TiTa₂Nb₂N₅ (R3m), 8 GPa; r²SCAN; DOS near E_F (about ±0.2 eV) 0.428 states/eV per atom
InTe, sheet, on the lattice of InSe; PBE+D3(BJ); E_vac − E_CBM 3.67 eV
SnGeC14 (P-4m2), +1% biaxial strain in the (001) plane; GFN1-xTB (tight binding); atomic volume 7.4 Å³ per atom
Ti5Ge3 (P63/mcm), +1% biaxial strain in the (0001) plane; GGA-PBEsol; out-of-plane strain ε_⊥ for the (0001) orientation -0.385 %
SrCaTi₂O₆ (Cmmm); r2SCAN+D3(BJ)-ATM; E_form -3.47 eV atom⁻¹
WC-type NbN (P6̄m2); SevenNet-l3i5 (machine-learned potential); atomic volume 11.1 Å³ per atom [experimental value: volume 10.44 Å³/atom (diffraction)]
Sr₂ZrNbO₆ (P4/mmm); GGA-PBEsol; atomic volume 13.5 Å³ per atom
HfZrCN (R3m), (0001) plane strained biaxially by +3%, remaining dimensions unchanged; SevenNet-l3i5 (machine-learned potential); E(ε) − E(0) 36.73 meV/atom; ⟨σ_∥⟩ (tension positive) 14.82 GPa